Simulation summary

cubic ZnRa$_2$SeO$_6$ [Fm-3m]
functional: DFT (PBEsol)
atomic volume: 13 Å³ per atom

Au7Zn [Fm-3m]
functional: DFT (r2SCAN)
atomic volume: 17 Å³ per atom

rhombohedral ordered GaP$_{0.5}$Sb$_{0.5}$ [R3m], (0001)-plane biaxial strain: -2.4%
functional: hybrid DFT (HSE06)
atomic volume: 24 Å³ per atom

Cd2GeSiAsP3 [P1]
functional: DFT (PBEsol)
atomic volume: 22 Å³ per atom

Be2Ge2P3Sb [C2]
functional: DFT (PBEsol)
atomic volume: 19 Å³ per atom

alpha-Sc
functional: DFT (r2SCAN)
atomic volume: 25 Å³ per atom
experimental value: volume = 24.97 Å³/atom (diffraction)

rhombohedral MoV$_2$HfO$_6$ [R3]
functional: DFT (r2SCAN)
remark: doubtful
atomic volume: 11 Å³ per atom

GaAl2BAs4 [Pm]
functional: optPBE-vdW
atomic volume: 21 Å³ per atom

CdBiAs [P3m1]
functional: rMS-RPBEl
atomic volume: 26 Å³ per atom

BaTaO3 [Pm-3m]
functional: DFT (r2SCAN)
atomic volume: 14 Å³ per atom

NbPdSi [I4mm]
functional: DFT (PBEsol)
atomic volume: 15 Å³ per atom

BaMg2As2 [I4/mmm]
functional: MACE-MPA-0 (machine-learned potential)
atomic volume: 26 Å³ per atom

orthorhombic ordered Mg$_{0.5}$Hg$_{0.5}$S [Pmmn]
functional: DFT (PBEsol)
atomic volume: 19 Å³ per atom

orthorhombic ZnRh$_2$Ru [Cmmm]
functional: DFT (r2SCAN)
atomic volume: 14 Å³ per atom

Li2CuBi [F-43m]
functional: DFT (PBEsol)
atomic volume: 17 Å³ per atom

La2PdCuGe2 [P-6m2]
functional: hybrid DFT (HSE06)
atomic volume: 23 Å³ per atom